AlBO3 (C2/c, #15)
functional: HSE06
calculated smallest direct band-gap energy E_g,dir: 8.89 eV
theoretical density: 3.83 g/cm3

Cs3IO(IO3)2 (P1), wavelength: 1064
functional: crystal optics for second-harmonic generation (r2SCAN+rVV10's bands, shifted to HSE06's gap)
birefringent walk-off at the best phase-matching orientation for a 1064 nm pump: 3.9 deg
optical anisotropy Δn (1064 nm): 0.172
minimum phase-matchable second-harmonic wavelength λ_SH: 398 nm

La2CoVO6 (P21/c, #14)
functional: r2SCAN+U
theoretical density: 6.62 g/cm3
formation energy with respect to competing phases: -2 meV atom⁻¹

CsTlCr2Cl6 (Cc, #9)
functional: r2SCAN+U+rVV10
largest atomic magnetic moment: 3.43 μB
saturation magnetization: 0.00 T
magnetic energy difference ΔE = E_other − E_FM (lowest-energy other order): -18.2 meV per magnetic atom

HfNi4B4 (P42/nmc, #137), NM calculation
functional: r2SCAN
cell volume per atom: 9 A^3/atom

SrGaBO4 (I-4, #82)
functional: HSE06
calculated smallest direct band-gap energy E_g,dir: 6.18 eV

CsSc(SeO3)2 (P63mc, #186)
functional: r2SCAN+rVV10
calculated electronic band gap: 4.3 eV
experiment: CsSc(SeO3)2 (Pnma): optical gap = 5.2 eV (298 K, UV-vis diffuse reflectance)

SnIBr (Pnma)
functional: r2SCAN+rVV10
formation energy from the elements: -0.7 eV per atom